At the HSE06 hybrid DFT level, In3As2 (P-3m1) shows a theoretical energy gap of 0.0 eV.
According to DFT-LDA, trigonal ZrGe2O6 (P-31m) ([11-20]–[0001] shear strain: +6.75%) has a relative permittivity εr (electronic contribution, averaged over directions) of 4.619 and a directionally averaged long-wavelength refractive index of 2.149.
At the r2SCAN meta-GGA level, NaRuF6 (R-3) (-0.5% biaxial strain in the (0001) plane) shows a highest spin magnetic moment among all atomic sites of 1.841 μ_B, a strain energy per atom of 0.028 meV atom⁻¹ and an average in-plane normal stress (+ tensile, − compressive) of -0.059 GPa.
According to GGA-PBEsol, orthorhombic Mg-Zn-Sn compound Mg6ZnSn (Amm2) (remark: doubtful: it relaxed to a cell whose proportions differ from the given one's by over 8%) has a theoretical energy gap of 0.0 eV.
According to GGA-PBEsol, tetragonal Ca-La-Ru-Sn compound CaLaRu2Sn2 (P4mm) has a mean atomic volume of 24 Å3/atom.
According to LAK, rutile SnO2 (P42/mnm) (+1.6% uniaxial strain along [110]) has a mean atomic volume of 12 Å3/atom. Measurements on unstrained SnO2 (P42/mnm) find a volume of 11.92 Å³/atom (diffraction).
According to r2SCAN meta-GGA, trigonal LaAuSbH (P3m1) has a maximum zone-centre vibrational frequency of the computational cell of 1369 1/cm.
According to GAM, rhombohedral tungsten carbide W2C (R-3m) has a lowest zone-centre optic mode frequency (negative when imaginary) of 128.4 1/cm.
According to GGA-PBEsol, orthorhombic ScTiNO2 (I212121) has an E_form of -2.7 eV per atom.
At the PBEsol+SOC level, rhombohedral SnGeMoSiO6 (R3) shows a near-Fermi-level density of states (DOS, window half-width ≈ 0.4 eV) of 0.322 states/eV per atom, a highest spin magnetic moment among all atomic sites of 1.592 μ_B and a highest atom-resolved orbital moment mL in absolute value of 0.084 μ_B.
According to GGA-PBEsol, tetragonal lithium bismuth tungsten oxide LiBiW2O8 (I-4) has an E_form of -2.0 eV per atom.
At the GGA-PBEsol level, tetragonal SiS2 shows a mean atomic volume of 22 Å3/atom. Measurements on it find a volume of 21.34 Å³/atom (diffraction).
According to AM05, orthorhombic calcium cadmium silicide CaCdSi (Cmcm) has a near-Fermi-level density of states (DOS, window half-width ≈ 0.4 eV) of 0.225 states/eV per atom.
According to DFT-LDA, hexagonal Y-Sc-Pt-Al compound YScPt4Al2 (P-6m2) (remark: doubtful: it includes the strain energy of another functional's geometry) has an E_form of -1.2 eV per atom.
At the GGA-PBEsol level, TiGeO4 (I-4m2) shows a mean atomic volume of 11 Å3/atom.
At the GGA-PBEsol level, tetragonal strontium calcium oxide SrCaO2 (I41/amd) (uniaxial [110] strain of +1.5%) shows a total (electronic + ionic) dielectric constant of 26.
According to PET-OMat-S (machine-learned potential), monoclinic ZnCd3SeS2Te (Cm) has a vt (polycrystal) of 1.795 km/s and a θD from elastic constants of 198.0 K.
At the r2SCAN meta-GGA level, monoclinic RuAsTe (P21/c) ([100]–[010] shear strain: +1.8%) shows a theoretical minimum vertical band gap of 1.361 eV.
At the HSE12 level, tetragonal lithium copper scandium selenide LiCuSc2Se4 (I-42m) shows a theoretical energy gap of 3.0 eV.
At the GW (G0W0 from HSE06) level, chalcopyrite CuGaS2 (under biaxial strain of -0.75% in the (001) plane) shows a theoretical energy gap of 2.1 eV. In experiments on unstrained CuGaS2 (chalcopyrite, I-42d), the band gap is 2.4 eV (300 K).
According to GGA-PBEsol, tetragonal Ba2STe (P4/mmm) has a lowest zone-centre optic mode frequency (negative when imaginary) of 42.04 1/cm.
At the rSCAN level, trigonal iridium nickel silicide Ir2NiSi6 (P-3m1) shows a near-Fermi-level density of states (DOS, window half-width ≈ 0.2 eV) of 0.223 states/eV per atom.
At the r2SCAN+rVV10 level, rhombohedral Pb2In2STe4 (R3m) shows a lowest zone-centre optic mode frequency (negative when imaginary) of 15.90 1/cm.
At the GGA-PBEsol level, K2PtF6 (Fm-3m) shows an E_form of -2.1 eV per atom. As measured, K2PtF6 (P-3m1) has a formation enthalpy of -2055 kJ/mol (at 298 K, by solution calorimetry).